Calculated properties

As measured, MnAu2 (I4/mmm) at ambient pressure has an ordered moment of 3.6 μB (powder, for Mn, 0 K, neutron diffraction). With DFT-PBE, we obtain for MnAu2 in I4/mmm (at 10 GPa) an electronic DOS in a window of about ±0.2 eV centered on the Fermi energy of 0.304 states/eV per atom, a mean Fermi velocity ⟨vF⟩ of 8.148 10⁵ m/s, a spin polarization ratio near the Fermi energy of -0.48 %, a maximum atom-resolved spin moment of 3.790 Bohr magnetons, an orientationally averaged unscreened plasma frequency of 6.514 eV and an ωp (basal plane) of 6.650 eV.
With DFT (r2SCAN), we obtain for Ca1 Co1 O10 V3 in P-1 a magnetic moment per atom of 0.00 μB per atom.
With DFT-PBEsol, we obtain for V1 Zr1 in Pm-3m (remark: not the ground state) a ρ of 6.646 g/cc, a ⟨dNN⟩ of 2.847 Å, a lattice constant a of 3.287 Å and an average nearest-neighbor distance at the 8-coordinate Zr site of 2.847 Å.
Calculations on O8 Pb1 Ru3 in C2/m (-1% [001] uniaxial strain) with DFT-PBE yield a mean atomic volume of 11.9 A^3/atom.
Calculations on F4 Ge1 in I4/mmm (at 2 GPa) with r2SCAN+D3(BJ) (remark: doubtful) yield a hole effective mass (harmonic mean over directions) of 2.511 m₀.
With DFT-PBE, we obtain for hexagonal close-packed Al (shear strain of +3% between the [1-100] and [11-20] directions) (remark: without LO-TO splitting) a highest Γ-point phonon frequency of 310 cm⁻¹.
Calculations on Si7Ge4Sn3 in Cm (+2.4% biaxial strain in the (010) plane) with MS2 yield a calculated direct gap Eg,dir of 0.622 eV.
Calculations on As1 Cl1 Mg1 Zn1 in P3m1 (at 4.5 GPa) with DFT (r2SCAN) yield a ΔV/V0 of -16.30 %.
Calculations on As1 Sb1 in R3m (shear strain of +1.5% between the [11-20] and [0001] directions) with DFT (r2SCAN) yield a lowest zone-centre optic mode frequency (negative when imaginary) of 139.6 cm⁻¹.
Calculations on O6 S1 Te1 in R-3 (at 1.5 GPa) with DFT-PBEsol (remark: without LO-TO splitting) yield a highest Γ-point phonon frequency of 782 cm⁻¹.
With PBE+D3(BJ), we obtain for Ga1 Na1 S1 Se1 in P-6m2 a ρ of 3.422 g/cc, a ⟨dNN⟩ of 2.567 Å, a lattice constant a of 3.509 Å, a c of 18.55 Å and an average nearest-neighbor distance at the 4-coordinate Na site of 2.990 Å.
Calculations on Br6 Cs2 In1 Y1 in Fm-3m with DFT-PBE yield a lowest zone-centre optic mode frequency (negative when imaginary) of -31.68 cm⁻¹.
With DFT-PBEsol, we obtain for As2 In3 P1 in P3m1 a bulk modulus K of 59 GPa.
With DFT (r2SCAN), we obtain for Al2 As1 Ga1 P2 in P3m1 a calculated E_gap of 1.83 eV.
With DFT (r2SCAN), we obtain for TiSiC2 in P63mc a lowest zone-centre optic mode frequency (negative when imaginary) of 106.4 cm⁻¹.
Calculations on RbKZn2F6 in P4/mmm with DFT-PBEsol (remark: doubtful) yield a hole effective mass (harmonic mean over directions) of 1.147 m₀.
With DFT-PBE, we obtain for Ni3 Pt1 Si4 in Pmc2₁ (+1% [100] uniaxial strain) a mean atomic volume of 13.0 A^3/atom.
Calculations on Pb2MnCuO4 in P4/mmm with DFT-PBE yield a magnetic moment per atom of 0.00 μB per atom.
With PBE+D3(BJ), we obtain for ordered AgGaS₀.₅Se₁.₅ in P3m1 (fixed In₂Ga₂SSe₃ cell) a calculated E_gap of 0.00 eV.
Calculations on Ga4TeSeS2 in P3m1 (-1.6% biaxial strain in the (0001) plane) with PBE+D3(BJ) yield a total energy per atom referenced to zero strain of 4.764 meV/atom and a mean in-plane normal stress in the tension-positive convention of -1.901 GPa.
Calculations on ordered In₀.₅Ga₀.₅Te in I4/mcm (+1.6% [001] uniaxial strain) with DFT-PBEsol yield a lattice constant a of 8.223 Å, a c of 6.786 Å, a ρ of 6.365 g/cc, a ⟨dNN⟩ of 2.846 Å, a shortest bond length from In to its first coordination sphere of 3.393 Å and a maximum distance from In to its first-shell neighbors of 3.473 Å.
Calculations on ordered Ba₂AlTa₀.₅Nb₀.₅O₆ in I4/mmm with MACE-MPA-0 (machine-learned potential) yield a formation enthalpy of -3.02 eV/atom.
Calculations on Hg6 O7 Si2 in C2/m with DFT-PBEsol yield a calculated E_gap of 1.48 eV.
Calculations on Pt1 S4 Sn1 in P2/m (+2% (100) biaxial strain) with DFT (LDA) (remark: doubtful: it includes the strain energy of another functional's geometry) yield a total energy per atom referenced to zero strain of 13.45 meV/atom.